In experiments on NbN (phase not stated), the band gap is 0 eV (a metal, no gap). According to revPBE, NbN (P63mc) has a calculated band-gap energy of 0.00 eV.
Experiment gives PbSe (Fm-3m) a volume of 28.71 Å³/atom (diffraction). According to WC, rock-salt PbSe (Fm-3m) has a volume of 28.3 Å^3/atom.
According to PBEsol, KYTi2O6 (Amm2) has a directional harmonic mean hole mass ⟨1/m_h*⟩⁻¹ of 1.301 m_0.
At the PW91 level, Nb3TaO8 (P2/m) (remark: doubtful: it includes the strain energy of another functional's geometry) shows a formation energy of -2.55 eV/atom.
At the PBE level, MnSiO4 (Cmmm) (-0.5% biaxial strain in the (001) plane) shows a calculated band-gap energy of 0.60 eV.
According to r²SCAN+D4, GaCuSiO4 (Cc) (+1% biaxial strain in the (001) plane, other dimensions held) has a m_e* of 1.07 m_0.
According to PBEsol, Zr2PbSrO6 (I-42m) (-3% biaxial strain in the (001) plane) has a ΔE vs. the undeformed cell of 22.54 meV/atom and an avg. in-plane stress (+ = tension) of -9.014 GPa.
According to PBE+D4, AlGa3As2P2 (Cm) has a calculated lowest direct band-gap energy E_dir of 1.190 eV.
According to PET-OMat-S (machine-learned potential), Co6WTi (P4/mmm) (+2.25% biaxial strain in the (001) plane) has a volume of 11.7 Å^3/atom.
Experimentally, SiO2 (P3221) has an optical gap of 9.65 eV (low-loss EELS onset). According to revPBE+D3(BJ), SiO2 (Ima2) has a calculated band-gap energy of 5.89 eV.
In experiments on WZnSr2O6 (P21/c), the volume is 12.52 Å³/atom (diffraction). At the PBE level, double perovskite WZnSr2O6 (P21/c) shows a volume of 12.9 Å^3/atom.
According to PBEsol, AgNaH2O2 (P21212) (remark: without LO-TO splitting) has a maximum zone-center phonon frequency (no LO-TO splitting) of 3460 cm⁻¹.
At the EAM (force field) level, Al10MoW (P312) shows a lowest q = 0 optical phonon frequency ν_opt (minus sign if imaginary) of 46.17 cm⁻¹.
According to PBE, Pb2ZrSnO6 (P4mm) has a directional harmonic mean hole mass ⟨1/m_h*⟩⁻¹ of 1.097 m_0.
According to r2SCAN, VOs2FeO8 (Cmcm) has a total magnetic moment per atom of 0.33 Bohr magnetons per atom.
At the LDA level, HfTiSr2O6 (P4mm) (remark: doubtful) shows a directional harmonic mean hole mass ⟨1/m_h*⟩⁻¹ of 1.226 m_0.
At the LDA level, Ag2Cu3AuSn2 (Pm) (+1% biaxial strain in the (001) plane) shows a near-Fermi-level density of states (DOS, window half-width ≈ 0.2 eV) of 0.273 states/eV per atom, a ΔE vs. the undeformed cell of 1.474 meV/atom and an avg. in-plane stress (+ = tension) of 1.538 GPa.
Measurements on HfS2 (P-3m1) find a band gap of 2.0 eV (1T layered). According to optB88-vdW, 1T-HfS2 (P-3m1) has a calculated band-gap energy of 1.09 eV.
According to LDA, MoReS3Se (P3m1) has a near-Fermi-level density of states (DOS, window half-width ≈ 0.2 eV) of 0.577 states/eV per atom, a spin polarisation near the Fermi level of 3.54 % and a maximum local spin moment of 0.179 μ_B.
At the PET-OMat-S (machine-learned potential) level, CuNi2Co2 (R3m) (remark: without LO-TO splitting) shows a maximum zone-center phonon frequency (no LO-TO splitting) of 277 cm⁻¹.
According to PBE, AlB2-type VB2 (P6/mmm) (+1.6% uniaxial strain along [1-100], other dimensions held) has a lowest q = 0 optical phonon frequency ν_opt (minus sign if imaginary) of 447.4 cm⁻¹.
According to r2SCAN, MoV2TaO6 (R3) has a total magnetic moment per atom of 0.30 Bohr magnetons per atom.
As measured, NbS2 (phase not stated) has a formation enthalpy of -1.23 eV/atom (298.15 K). According to PET-OMat-S (machine-learned potential), NbS2 (P-3m1) (remark: doubtful: it includes the strain energy of another functional's geometry) has a formation energy of -0.97 eV/atom.
According to PBEsol, HfZr3O8 (C222) has a bulk elastic modulus of 187 GPa.